Formula & Space group & Case & Theory & Result & experiment \\
\hline
cubic boron arsenide & - & - & HSE06@PBE & calculated band gap 1.86 eV & band gap = 1.82 eV (cubic (zinc blende), single crystal, 300 K, UV-visible absorption) \\
wurtzite zinc selenide & - & (10-10) face, 6.9 Å slab & DFT (PBEsol) & calculated direct gap E$_{g}$,dir 1.847 eV & bulk ZnSe (wurtzite, P63mc): band gap = 2.8 eV \\
Al$_{6}$SbAs$_{5}$ & P31m & neutral arsenic vacancy (site 2 of 2), supercell size: 36 atoms & DFT (PBEsol) & average outward relaxation of the first-neighbor shell around the defect -0.284 Å; largest host-atom relaxation distance 0.385 Å & - \\
Fe$_{3}$Co$_{2}$Ni & P4/mmm & (110) face, 6.1 Å slab & DFT (PBE) & surface formation energy 2.06 J/m2 & - \\
Hf$_{2}$ZrCN$_{2}$ & P-3m1 & - & DFT (PBE) & density of states N(E) averaged over approximately E$_{F}$ ± 0.2 eV 0.278 states/eV per atom & - \\
Ga$_{3}$P$_{2}$As & Imm2 & (100) face, 3.9 Å slab & PBEsol+D3 & electron affinity 3.64 eV & - \\
Al3Ga2AsSb4 & Cm & - & DFT (r2SCAN) & E$_{f}$ -0.29 eV/atom & - \\
Al$_{5}$GaAs$_{6}$ & P31m & (10-10) face, 12.1 Å slab & DFT (PBE) & ionization potential (IP) 5.32 eV & - \\